Computed values

Calculations on InGaTe₂ (space group P6̄m2, #187) with PBE+D3 yield a volume of 33.6 Å^3/atom.

Calculations on Pd2Ge (space group P63/mmc) (at 6 GPa) with PBEsol yield a volume of 14.2 Å^3/atom.

Calculations on Ga₂AlPSb₂ (space group P3m1, #156) with PET-MAD-S 1.6 (machine-learned potential) yield a volume of 26.2 Å^3/atom.

With PET-OMAD-S (machine-learned potential), we obtain for Hf₃BC₂ (space group I4/mmm, #139) (at p = 12 GPa) a volume of 12.1 Å^3/atom.

With LDA, we obtain for Pb₂MgSe₃ (space group P3̄m1, #164) a volume of 24.9 Å^3/atom.

With rVV10, we obtain for AlCl₃ (space group R3̄, #148) a volume of 22.4 Å^3/atom. Experimentally, AlCl3 (C2/m) has a volume of 22.09 Å³/atom (diffraction).

With PBEsol, we obtain for Ca₄NSbBr₂ (space group I4̄m2, #119) (at p = 1 GPa) a volume of 25.3 Å^3/atom.

With MACE-MPA-0 (machine-learned potential), we obtain for Hf₂ZrTiO₈ (space group P4̄2m, #111) (-1% uniaxial strain parallel to [110]) a volume of 11.0 Å^3/atom.

Calculations on stumpflite (PtSb) with r2SCAN yield a volume of 20.9 Å^3/atom. In experiments on it, the volume is 20.10 Å³/atom (diffraction).

With MACE-MPA-0 (machine-learned potential), we obtain for Hf₄WC₅ (space group R3̄m, #166) a volume of 12.1 Å^3/atom.

Calculations on Hf₄TiC₂N₃ (space group R3m, #160) (-1.5% uniaxial strain parallel to [0001]) with r2SCAN yield a volume of 11.5 Å^3/atom.

With PET-OMat-S (machine-learned potential), we obtain for La₂O₂Se (space group P3̄m1, #164) (-1% uniaxial strain parallel to [0001]) a volume of 20.8 Å^3/atom. Measurements on unstrained La2O2Se (P-3m1) find a volume of 20.44 Å³/atom (diffraction).

With PBE, we obtain for Hf3Si3N8 (space group P-6) a volume of 13.8 Å^3/atom.

Calculations on Sc₃GaAlN₅ (space group I4mm, #107) (biaxially strained by -1.5% in the (001) plane) with r2SCAN yield a volume of 10.4 Å^3/atom.

With r2SCAN, we obtain for β-Si₃N₄ a volume of 10.4 Å^3/atom. Measurements on Si3N4 (P63/m) find a volume of 10.39 Å³/atom (150 K, diffraction).

With r2SCAN+D3(BJ), we obtain for TiSSe (space group P63mc) a volume of 20.7 Å^3/atom.

With revPBE, we obtain for ilmenite-type MgSnO₃ a volume of 12.2 Å^3/atom.

With r2SCAN, we obtain for defect chalcopyrite ZnGa2S4 (space group I-4) (-0.5% uniaxial strain along [100]) a volume of 20.9 Å^3/atom.

With PBE, we obtain for CoBC (space group P6̄m2, #187) a volume of 7.8 Å^3/atom.

With WC, we obtain for ZnPt₂In₃ (space group R3m, #160) a volume of 20.7 Å^3/atom.

Calculations on K2TaCl6 (space group Fm-3m) (+1% uniaxial strain along [110]) with PET-MAD-S 1.6 (machine-learned potential) yield a volume of 27.1 Å^3/atom. Experimentally, unstrained K2TaCl6 (Fm-3m) has a volume of 27.72 Å³/atom (293 K, diffraction).

With r2SCAN, we obtain for MgZnNI (space group R3m, #160) a volume of 17.1 Å^3/atom.

With SevenNet-l3i5+D3(BJ) (machine-learned potential), we obtain for alpha-Bi₂SeO₅ (+0.5% uniaxial strain parallel to [001]) a volume of 16.0 Å^3/atom. When unstrained Bi2SeO5 (Aem2) is measured, the volume is 15.91 Å³/atom (293 K, diffraction).

With PBE, we obtain for Tm₃CoAl₅ (space group R3̄, #148) a volume of 19.3 Å^3/atom.